Calculated properties

With MACE-MPA-0 (machine-learned potential), we obtain for NiAs-type BiPt a volume per atom of 23.6 Å³/atom. Experimentally, it has a volume of 22.13 Å³/atom (diffraction).

Calculations on ZnCdGa4O8 (F-43m) (at 5 GPa) with CHGNet 0.3.0 (machine-learned potential) yield a volume per atom of 11.1 Å³/atom.

Calculations on ordered Hg₀.₅Zn₀.₅Se₀.₅Te₀.₅ (R3m, No. 160) (biaxially strained by -2% in the (10-10) plane) with Stillinger-Weber (force field) yield a volume per atom of 27.6 Å³/atom.

With DFT-PBE, we obtain for ordered CuIn₀.₅Ga₀.₅O₂ (C2/m, No. 12) a volume per atom of 13.0 Å³/atom.

Calculations on K2GeAs2 (Ibam) (+1% biaxial strain in the (001) plane) with DFT-PBEsol yield a volume per atom of 30.7 Å³/atom. Measurements on unstrained K2GeAs2 (Ibam) find a volume of 30.58 Å³/atom (diffraction).

With DFT-PBE, we obtain for GeHfO₃ (Pm-3m, No. 221) a volume per atom of 13.6 Å³/atom.

Calculations on Li2PtSb (F-43m) with PET-OMAD-S (machine-learned potential) yield a volume per atom of 15.5 Å³/atom.

Calculations on ordered In₀.₂₅Sc₀.₅Al₀.₂₅N (P-4m2, No. 115) with PET-MAD-S 1.6+D3(BJ) (machine-learned potential) yield a volume per atom of 13.6 Å³/atom.

Calculations on CoPd (P3m1, No. 156) (uniaxial [1-100] strain of +1.5%) with MACE-MPA-0 (machine-learned potential) yield a volume per atom of 13.5 Å³/atom.

With SevenNet-l3i5 (machine-learned potential), we obtain for RbSnF₃ (Pm-3m, No. 221) a volume per atom of 21.3 Å³/atom. As measured, RbSnF3 (P21/c) has a volume of 20.64 Å³/atom (296 K, diffraction).

Calculations on Pd₂Ge (P6₃/mmc, No. 194) with DFT-r2SCAN yield a volume per atom of 15.0 Å³/atom.

Calculations on Nb₂CN (Pmmm, No. 47) (uniaxial [010] strain of +0.75%) with MACE-MPA-0 (machine-learned potential) yield a volume per atom of 11.2 Å³/atom.

Calculations on EuAgBi (P63/mmc) (+2% biaxial strain in the (0001) plane) with PET-OMat-S (machine-learned potential) yield a volume per atom of 29.6 Å³/atom. In experiments on unstrained EuAgBi (P63/mmc), the volume is 27.94 Å³/atom (diffraction).

With PET-OMat-S (machine-learned potential), we obtain for CuFCl (F-43m, No. 216) a volume per atom of 14.6 Å³/atom.

Calculations on zinc-blende SiGe (F-43m) (-1.6% biaxial strain in the (001) plane) with DFT-PBEsol yield a volume per atom of 20.8 Å³/atom.

With DFT-PBE, we obtain for CrReS₆ (P4/m, No. 83) a volume per atom of 19.5 Å³/atom.